{"compound": "hafnium(IV) oxide", "space_group": "Pa3̄, no. 205", "experimental value": "HfO2 (P21/c): highest zone-centre phonon = 773 cm⁻¹ (Raman scattering)", "method": "MACE-MPA-0 (machine-learned potential)", "remark": "without LO-TO splitting", "highest Γ-point phonon frequency [cm^-1]": 679}
{"compound": "HgZnGe2Bi4", "space_group": "I-4", "method": "DFT-r2SCAN", "remark": "without LO-TO splitting", "highest Γ-point phonon frequency [cm^-1]": 186}
{"compound": "rocksalt indium monophosphide", "system": "-2.25% axial strain in the [111] direction", "method": "PET-OMat-S (machine-learned potential)", "lowest zone-centre optic mode frequency (negative when imaginary) [cm^-1]": 136.8}
{"compound": "AgTi₃", "space_group": "Pm3̄n, no. 223", "experimental value": "AgTi3 (P4/mmm): volume = 17.31 Å³/atom (diffraction)", "method": "DFT-PBEsol", "cell volume per atom [Å³/atom]": 16.3}
{"compound": "In₆Rh", "space_group": "P4/mmm, no. 123", "method": "SevenNet-0 (machine-learned potential)", "remark": "doubtful: it relaxed to a cell whose proportions differ from the given one's by over 8%", "lowest zone-centre optic mode frequency (negative when imaginary) [cm^-1]": -31.74}
{"compound": "AlGa₂N₄Sc", "space_group": "Amm2, no. 38", "system": "-0.75% axial strain in the [100] direction", "method": "DD-RSH-CAM", "theoretical E_g (direct) [eV]": 4.195}
{"compound": "HgIn₂LaSi", "space_group": "I4mm, no. 107", "method": "DFT-PBEsol", "near-Fermi-level density of states (DOS, window half-width ≈ 0.2 eV) [states/eV per atom]": 0.449, "c11 [GPa]": 79.60, "c12 [GPa]": 65.13, "c13 [GPa]": 56.23, "c33 [GPa]": 63.07, "c44 [GPa]": -1.30}
{"compound": "Cd₄MgTe₅", "space_group": "I4̄, no. 82", "method": "DFT (LDA)", "average electron effective mass [m_e]": 0.07}
{"compound": "CaCoH₆Li", "space_group": "F4̄3m, no. 216", "system": "biaxial ε_∥ = +1%, (110) plane", "method": "DFT-r2SCAN", "energy difference ΔE with respect to the unstrained lattice [meV per atom]": 0.496, "mean biaxial stress (tension positive) [GPa]": 0.906}
{"compound": "Mg₂O₃Zn", "space_group": "I4/mmm, no. 139", "system": "-1.6% axial strain in the [001] direction", "method": "rigid-ion Morse (force field)", "energy difference ΔE with respect to the unstrained lattice [meV per atom]": 1.970, "σ (uniaxial, tension positive) [GPa]": -4.349}
{"compound": "MoTa₅Ti₂", "space_group": "I4/mmm, no. 139", "method": "optB88-vdW", "theoretical band gap E_g [eV]": 0.00}
{"compound": "H₄KRb₂Tl", "space_group": "Cmmm, no. 65", "method": "rev-vdW-DF2", "cell volume per atom [Å³/atom]": 22.8}
{"compound": "Cu₂Ga₂Sn", "space_group": "P3̄m1, no. 164", "method": "DFT-PBEsol", "near-Fermi-level density of states (DOS, window half-width ≈ 0.2 eV) [states/eV per atom]": 0.339, "directionally averaged bare plasma frequency [eV]": 8.366, "free-carrier plasma energy in the ab plane [eV]": 8.022, "unscreened plasma frequency along c [eV]": 9.013, "orientation-averaged ρλ product [10⁻¹⁶ Ω m²]": 8.416, "product of resistivity and electron mean free path in the ab plane [10⁻¹⁶ Ω m²]": 9.023}
{"compound": "Ga₃SiY₄", "space_group": "Cm, no. 8", "method": "DFT-r2SCAN", "cell volume per atom [Å³/atom]": 23.3}
{"compound": "BaIn₂LaZn₂", "space_group": "P3̄m1, no. 164", "method": "DFT-PBEsol", "polycrystalline shear wave velocity [km/s]": 2.107, "Debye temperature derived from elastic moduli [K]": 230.2}
{"compound": "TiNb2Mn3", "space_group": "P4/mmm", "method": "DFT-HSE06", "remark": "doubtful: it includes the strain energy of another functional's geometry", "formation energy per atom [eV per atom]": 0.50}